Simulation summary

Within HSE06, MoO4Ta in P-421m, No. 113 is found to have a calculated Eg of 2.1 eV.
Within HSE06, LiTaO3 in Pnna is found to have a calculated Eg of 4.7 eV. Experimentally, LiTaO3 (R3c) has a band gap of 4.5 eV (UV absorption edge).